DFT results

crystal	symmetry	case	functional	remark	result	experiment
GaBP2	R3m, No. 160	Sn incorporated on the Ga sublattice (Sn_Ga), 1-in-7 replacement	LDA	-	calculated widest gap near the Fermi level 0.235 eV; calculated gap between filled and empty levels 0.000 eV	-
Mg3HgSTe3	P3m1, No. 156	neutral S vacancy defect (Vac_S), simulation box of 32 atoms	HSE06@PBE	-	calculated widest gap near the Fermi level 1.394 eV; calculated gap between filled and empty levels 1.394 eV	-
rutile IrO2	-	(110) face, film 6.3 angstroms in thickness	PBE	-	surface energy 1.57 J/m²	-
LiNaS	F-43m, No. 216	-	LDA	-	highest zone-centre vibration of the computed cell 369.2 cm⁻¹	-
Hf2SSe3	P3m1, No. 156	neutral Se-on-S antisite (Se_S), 24-atom supercell at -2% (0001) epitaxial strain	HSE06	-	calculated widest gap near the Fermi level 0.547 eV; calculated gap between filled and empty levels 0.547 eV	undoped Hf2SSe3 (alloy, P-3m1): band gap 1.35 eV (300 K, optical absorption edge)
SrCaCu2Sb2	P-3m1, No. 164	-	PBE	doubtful	density of states within about 0.2 eV of the Fermi level 0.066 states/eV per atom	-
Pt3PdSi4	P2_1/m, No. 11	-	PBE	-	volume 15.3 Å³ per atom	-
orthorhombic NiGe	Pnma	(100) surface, 10.6 Å film	WC	-	density of states within about 0.2 eV of the Fermi level 0.448 states/eV per atom	-
LiAgF4	P2_1/c, No. 14	(001) face, film 4.0 angstroms in thickness	r2SCAN	-	surface energy 0.28 J/m²	-
CuPt-ordered InAlP2	R3m, No. 160	(11-20) face, film 8.0 angstroms in thickness	PBEsol	-	electron affinity 4.18 eV	-
CePt2Si2	P4/nmm, No. 129	(100) face, film 6.3 angstroms in thickness	SevenNet-l3i5 (machine-learned potential)	-	surface energy 1.22 J/m²	-
GaInAlN3	C2/m, No. 12	(100) face, film 22.5 angstroms in thickness	PET-OMAD-S (machine-learned potential)	-	surface energy 2.05 J/m²	-
NdLaBr4	C2/m	-	PBE+D3(BJ)	-	lattice constant a 13.00 Å; lattice constant b 3.688 Å; lattice constant c 7.458 Å; density 5.845 g/cm³; mean distance to the nearest neighbour 3.132 Å; β of the conventional cell 106.7 °	-
TiIrSi2	Pmn2_1, No. 31	(100) face, film 7.9 angstroms in thickness	PBE	-	density of states within about 0.2 eV of the Fermi level 0.589 states/eV per atom	-
GeSi5N8	Pm, No. 6	S incorporated on the N sublattice (S_N) (site 6 of 8), 1-in-24 replacement	r2SCAN	doubtful	substitution energy 5.47 eV	-
Mg2Zn2Te3Se	R3m, No. 160	-	PBEsol	doubtful: the cell and its end members may not have kept one structure	energy of mixing from MgZnSe2 and MgZnTe2 in the R3m structure 43.16 meV/atom	-
GeSi2N4	Pm, No. 6	Sn incorporated on the Si sublattice (Sn_Si) (site 4 of 4), 1-in-8 replacement	PBE0@PBE	-	calculated widest gap near the Fermi level 5.133 eV; calculated gap between filled and empty levels 5.133 eV	-
Si2CGe	R3m, No. 160	Al incorporated on the Si sublattice (Al_Si) (3-fold site), 1-in-14 replacement	LDA	-	density of states within about 0.4 eV of the Fermi level 0.179 states/eV per atom	-
BaCl2	P-62m, No. 189	(10-10) face, film 13.9 angstroms in thickness	HSE06@PBE	-	calculated band gap 6.06 eV	-
AgCu2Sn	P2_1/m, No. 11	Fe incorporated on the Cu sublattice (Fe_Cu) (next to 2 Ag, 6 Cu and 4 Sn), 25% Fe-doped	optB88-vdW	-	density of states within about 0.4 eV of the Fermi level 0.555 states/eV per atom; spin polarisation near the Fermi level -43.14 %; net spin moment of the cell 2.101 μB; largest spin moment on one atom 2.025 μB	-
WMoN2	P3m1, No. 156	(11-20) face, film 4.4 angstroms in thickness	r2SCAN+rVV10	-	density of states within about 0.2 eV of the Fermi level 0.382 states/eV per atom	-
L12 ScIr3	Pm-3m	(111) surface, 6.7 Å film	PBEsol	-	density of states within about 0.2 eV of the Fermi level 0.976 states/eV per atom	-
demicheleite-(Br) (BiSBr)	-	Te incorporated on the Br sublattice (Te_Br), 25% Te-doped	LDA	doubtful: the moment doesn't fit the electron count, so bands are partly filled on this k-mesh	calculated widest gap near the Fermi level 0.839 eV; calculated gap between filled and empty levels 0.000 eV	undoped BiSBr (SbSI type, Pnma): band gap 1.88 eV
LiMgAs	F-43m, No. 216	neutral Mg vacancy defect (Vac_Mg), 48-atom simulation cell, with respect to the elemental phases	vdW-DF2	doubtful: it includes the strain energy of another functional's geometry	formation energy 2.88 eV	-
Ti2MnBe	Fm-3m	-	PET-OMat-S (machine-learned potential)	-	volume 13.0 Å³ per atom	-
CdTa2O6	C2/m, No. 12	-	PBEsol	-	static dielectric constant 14.8	-
TiVO4	I-4m2	-	PBE	-	density of states within about 0.2 eV of the Fermi level 0.547 states/eV per atom; spin polarisation near the Fermi level 95.22 %; largest spin moment on one atom 0.786 μB	-
cubic BAs	F-43m	(110) surface, 8.4 Å film	r2SCAN	-	ionization potential 5.41 eV	-
WIrO4	I4_1md, No. 109	neutral W vacancy defect (Vac_W), 24-atom simulation cell, with respect to the elemental phases	r2SCAN	-	formation energy 3.39 eV	-
SnSSe	P63mc	neutral S-on-Se antisite, under +1.6% of biaxial strain in the (0001) plane (on the ordered crystal's own axes), 24-atom cell	HSE06	-	calculated widest gap near the Fermi level 1.223 eV; calculated gap between filled and empty levels 1.223 eV	SnSSe (alloy, P-3m1): band gap 1.59 eV (nanostructure, diffuse reflectance)
Si3Ge2Sn	Imm2, No. 44	(100) face, film thickness: 8.1 Å, termination: H	PBEsol	-	electron affinity 3.66 eV	-
Pd	Fm-3m	(001) surface, 9.7 Å film	PBEsol	-	work function 5.22 eV	Pd (Fm-3m): work function 5.12 eV (given as chemical potential of solid metal)